Formula, Symmetry, System, Method, Remark, Atomic volume [Å3/atom], expt.
cubic ReSTe, "F4̄3m, cubic", "ε_[110] = +1.5%, uniaxial", r²SCAN, -, 22, unstrained ReSTe (F-43m): volume = 21.19 Å³/atom (diffraction)
triclinic V₃Mn₂ReCo₃Pt₃, "P1̄, triclinic", +1.5% equibiaxial strain in (100), r²SCAN, doubtful, 14, -
cubic CaInCl₆, "Fm3̄m, cubic", -, DFT-LDA, -, 33, -
cubic MgPt₂Ga, "Fm3̄m, cubic", -, LAK, -, 15, -